Crystal, Space group, measured, Method, Bulk modulus B [GPa]
gallium β-alumina (GaAl11O17), -, -, r2SCAN, 169
ZrTa2O7, C2, -, r2SCAN, 204
NiCoO2, P4/mmm, -, r2SCAN+U, 203
AgBi5S8, C2/m, -, r2SCAN, 41
Ti4O6NF, Cm, -, r2SCAN+U, 172
Zr2OsPtSb2, P21/m, -, r2SCAN, 152
PbCu2WO6, Pbca, -, r2SCAN+U, 56
La2GaSbO7, Imma, -, r2SCAN, 172
SrPb2SeS2, Immm, -, r2SCAN+rVV10, 55
OsAl2, I4/mmm, -, r2SCAN, 206
Dy6ReO12, R-3, -, r2SCAN, 157
LaLu3Ti4O14, R32, -, PBEsol, 145
GaAlSi2As2, P3m1, -, r2SCAN+rVV10, 82
YScO2Se, P3m1, -, r2SCAN, 125
TiWO5, P21/c, -, r2SCAN+U, 131
YOsSi3, I4mm, -, PBEsol, 137
U2V2C3, C2/m, -, r2SCAN, 185
Cs3YBiSb, Pmmm, -, r2SCAN, 11
ordered Zr0.75Ti0.25O2, P21, -, r2SCAN+rVV10, 175
V5C2, C2/c, -, r2SCAN, 264
Cs2Mo2O7, Cc, -, r2SCAN+U, 13
PtSnS4, P-3m1, -, r2SCAN+rVV10, 43
NiPtSe2Br2, P-3m1, -, r2SCAN+rVV10, 35
LaAcO2Te, Pmmn, -, r2SCAN+rVV10, 71
LiMg4Ru2H13, P63/mmc, -, r2SCAN+rVV10, 68
CrO2, P-31m, "CrO2 (P42/mnm): bulk modulus 235 GPa (powder, high-pressure X-ray diffraction)", r2SCAN+U, 222
PtSnO4, P2/m, -, r2SCAN, 80
Ca3Ta2Si, P4/nmm, -, r2SCAN, 50
Bi2CdS4, R-3m, -, r2SCAN+D4, 38
Cs2AgGaBr4Cl2, I4/mmm, -, r2SCAN+rVV10, 30
baddeleyite-type TiO2, P21/c, "bulk modulus 290 GPa (powder, high-pressure X-ray diffraction)", r2SCAN+rVV10, 201
Fe2Co2NiAl, P-3m1, -, r2SCAN, 183